DFT results

rhombohedral Sb2Se3 (R-3m), temperature: 300 by self-consistent phonons (a learned potential corrected by r2SCAN+D4, on DFT's structure as the potential relaxed it when warm) -> lowest static frequency in the superlattice at 300 K by SCPH in a potential corrected to r2SCAN 16 cm⁻¹, static frequency of the softest mode that doubles the cell at 300 K by SCPH in a potential corrected to r2SCAN 16 cm⁻¹, static frequency of the lowest optical mode at Γ at 300 K by SCPH in a potential corrected to r2SCAN 47 cm⁻¹, anharmonicity σ, with zero-point motion, at 300 K by SCPH in a potential corrected to r2SCAN 0.34, volume at 300 K by SCPH in a potential corrected to r2SCAN 27.88 Å³ per atom, vibrational free energy at 300 K by SCPH in a potential corrected to r2SCAN -58.0 meV per atom [expt.: Sb2Se3 (Pnma): volume 27.09 Å³/atom (diffraction)]